{"compound": "tetragonal TaRhPt2", "space_group": "#123", "method": "LDA (VWN)", "average DOS within approximately ±0.2 eV of the Fermi level [states/eV per atom]": 0.277, "mean carrier speed at the Fermi energy [10⁵ m/s]": 3.467}
{"compound": "tetragonal LaLuCu2O2Se2", "space_group": "#99", "system": "+1% biaxial strain parallel to (100)", "method": "r²SCANh", "calculated energy gap [eV]": 2.06}
{"compound": "LiNbO3-type magnesium metastannate", "method": "GGA-PBEsol", "remark": "without LO-TO splitting", "highest Γ-point phonon frequency [cm⁻¹]": 667}
{"compound": "orthorhombic InBiS3", "space_group": "#36", "method": "r²SCAN+D3(BJ)", "directional harmonic mean hole mass ⟨1/mh*⟩⁻¹ [m_e]": 0.776}
{"compound": "rhombohedral CoNi2Ag", "space_group": "#166", "method": "r2SCAN meta-GGA", "magnetic moment per atom [μB/atom]": 0.82}
{"compound": "LaAg2ZnIn", "space_group": "Cmcm", "method": "HSE06 hybrid DFT", "remark": "doubtful: the cell and its end members may not have kept one structure", "mixing energy relative to LaAg2Zn2 and LaAg2In2 in the I4/mmm structure [meV per atom]": -5.764}
{"compound": "cubic perovskite YAlO3", "space_group": "Pm-3m", "method": "r2SCAN meta-GGA", "volume per atom [Å3/atom]": 10.0, "measured": "YAlO3 (P63/mmc): volume = 12.34 Å³/atom (diffraction)"}
{"compound": "NbIr2", "space_group": "I4/mmm", "method": "MS2", "average DOS within approximately ±0.2 eV of the Fermi level [states/eV per atom]": 1.384, "mean carrier speed at the Fermi energy [10⁵ m/s]": 2.872}
{"compound": "MgGeP2", "space_group": "I-42d", "system": "+0.75% shear strain between [100] and [001]", "method": "LC-ωPBE+SOC", "calculated energy gap [eV]": 6.31, "measured": "unstrained MgGeP2 (sphalerite, F-43m): band gap = 2.0 eV"}
{"compound": "hexagonal WV3C4", "space_group": "#187", "system": "lattice fixed to that of WMo3C4", "method": "BEEF-vdW", "calculated energy gap [eV]": 0.00}
{"compound": "tetragonal Cu2GaAlS4", "space_group": "#82", "method": "WC", "volume per atom [Å3/atom]": 18.5}
{"compound": "rhombohedral Cd3Hg2Te5", "space_group": "#160", "method": "HSE06 hybrid DFT", "E_form [eV/atom]": -0.47}
{"compound": "GaAl5Sb3As3", "space_group": "P3m1", "method": "PET-OMAD-S (machine-learned potential)", "volume per atom [Å3/atom]": 25.9}
{"compound": "HgCd3O4", "space_group": "Pmmm", "system": "+1.5% uniaxial strain along [010]", "method": "PET-OMat-S (machine-learned potential)", "volume per atom [Å3/atom]": 14.1}
{"compound": "Mg3BN3", "space_group": "P4/mmm", "system": "-2% biaxial strain in the (001) plane", "method": "r2SCAN meta-GGA", "strain-induced change in total energy [meV per atom]": 8.808, "mean in-plane normal stress in the tension-positive convention [GPa]": -6.667}
{"compound": "trigonal K2NaRhH6", "space_group": "#164", "method": "GGA-PBEsol", "C44 [GPa]": 4.96, "νH": 0.223, "longitudinal sound velocity vl (polycrystalline) [km s⁻¹]": 3.574, "polycrystalline shear wave velocity [km s⁻¹]": 2.134, "Debye temperature ΘD from the average sound velocity [K]": 277.3}
{"compound": "hexagonal CaTe (calcium monotelluride)", "space_group": "#194", "system": "[1-100] axis strained uniaxially by +1%", "method": "vdW-DF3-opt1", "calculated smallest valence-to-conduction band gap at the same k-point [eV]": 1.808}
{"compound": "tetragonal NbCdGa2", "space_group": "#123", "method": "HSE06 hybrid DFT", "E_form [eV/atom]": -0.09}
{"compound": "wurtzite boron monoarsenide", "space_group": "#186", "method": "mTASK", "calculated energy gap [eV]": 1.68, "measured": "BAs (cubic (zinc blende), F-43m): band gap = 1.82 eV (single crystal, 300 K, UV-visible absorption)"}
{"compound": "tetragonal Ni3Sn", "space_group": "#139", "system": "-3% equibiaxial strain in (110), other strain components zero", "method": "GGA-PBEsol", "remark": "without LO-TO splitting", "highest Γ-point phonon frequency [cm⁻¹]": 300}
{"compound": "rhombohedral Na2MoBr6", "space_group": "#148", "system": "[11-20] axis strained uniaxially by -3%", "method": "rVV10", "remark": "without LO-TO splitting", "highest Γ-point phonon frequency [cm⁻¹]": 223}
{"compound": "monoclinic Hf2TiSe4Te2", "space_group": "#12", "method": "r²SCAN+D3(BJ)-ATM+SOC", "E_form [eV/atom]": -1.26}
{"compound": "orthorhombic Ta2MoAsP2", "space_group": "#38", "method": "HSE06 hybrid DFT", "calculated energy gap [eV]": 0.00}
{"compound": "inverse perovskite Ti3InN", "method": "MACE-MPA-0 (machine-learned potential)", "E_form [eV/atom]": -0.91}